Cr6Pt (C2/m, monoclinic) by r2SCAN -> mean atomic volume 13.4 Å^3/atom
zinc-blende manganese phosphide by r2SCAN -> mean atomic volume 20.8 Å^3/atom [experimental value: MnP (Pnma): volume = 12.34 Å³/atom (diffraction)]
CuW2O6 (R32) by r2SCAN -> mean atomic volume 11.6 Å^3/atom
Al2HfTe5 (Cmcm, orthorhombic) by r²SCAN+rVV10 -> mean atomic volume 34.4 Å^3/atom
Ba2Bi2OSe4 (C2/m, monoclinic) by r2SCAN -> mean atomic volume 29.5 Å^3/atom
Y2ZnGeO6 (C2, monoclinic) by r2SCAN -> mean atomic volume 12.5 Å^3/atom
LuTiO3 (Cc, monoclinic) by r²SCAN+U -> mean atomic volume 12.0 Å^3/atom
Na4HgS3 (Amm2, orthorhombic) by HSEsol -> mean atomic volume 26.5 Å^3/atom
Sr2FeAuS4 (Pm, monoclinic) by r2SCAN -> mean atomic volume 24.0 Å^3/atom
GaHfSbO6 (P212121, orthorhombic) by r²SCAN+rVV10 -> mean atomic volume 11.1 Å^3/atom
BeZrTe (Cmcm) by r2SCAN -> mean atomic volume 21.2 Å^3/atom
SrLaCuN2 (I41/amd, tetragonal) by r2SCAN -> mean atomic volume 17.8 Å^3/atom
MoReAlSi3 (P42/mnm, tetragonal) by r2SCAN -> mean atomic volume 13.4 Å^3/atom
NdTiTe3 (Pnma, orthorhombic), spin-unpolarized by r²SCAN+rVV10 -> mean atomic volume 27.3 Å^3/atom
Ag4RuO5 (P-1) by r2SCAN -> mean atomic volume 15.1 Å^3/atom
MgC (P4/mmm, tetragonal) by r²SCAN+rVV10 -> mean atomic volume 14.2 Å^3/atom
Ti2Co3IrIn2 (P4/nmm, tetragonal) by r2SCAN -> mean atomic volume 14.4 Å^3/atom
HfRuTe4 (P21/m, monoclinic) by r²SCAN+rVV10 -> mean atomic volume 27.0 Å^3/atom
B2SeS2 (P21/c) by r²SCAN+rVV10 -> mean atomic volume 21.0 Å^3/atom
NaFeCuAsTe (P3m1) by r2SCAN -> mean atomic volume 21.8 Å^3/atom
ZnFeInO4 (P21/c) by r²SCAN+U -> mean atomic volume 11.9 Å^3/atom
YRhWO6 (P-31c, trigonal) by r2SCAN -> mean atomic volume 12.4 Å^3/atom
TiAsPSe6 (R3, rhombohedral) by r2SCAN -> mean atomic volume 28.6 Å^3/atom
NiHf2O5 (Cmcm, orthorhombic) by r²SCAN+U -> mean atomic volume 11.4 Å^3/atom
niobium(III) oxide (P4/m, tetragonal) by r2SCAN -> mean atomic volume 12.1 Å^3/atom
Mn2Co12P7 (P-6, hexagonal) by r2SCAN -> mean atomic volume 11.0 Å^3/atom
YZrNi2Si2 (Pmn21, orthorhombic) by r2SCAN -> mean atomic volume 15.9 Å^3/atom
PtTi2O6 (P2/m, monoclinic) by r2SCAN -> mean atomic volume 10.5 Å^3/atom
NiBBi (C2/m, monoclinic) by r²SCAN+rVV10 -> mean atomic volume 16.8 Å^3/atom
Mg2NiP2 (Pmc21, orthorhombic) by r²SCAN+rVV10 -> mean atomic volume 15.9 Å^3/atom
Mn2Fe3Ge (P4332, cubic) by r2SCAN -> mean atomic volume 13.6 Å^3/atom
TbTiVN4 (P-1) by r²SCAN+rVV10 -> mean atomic volume 13.5 Å^3/atom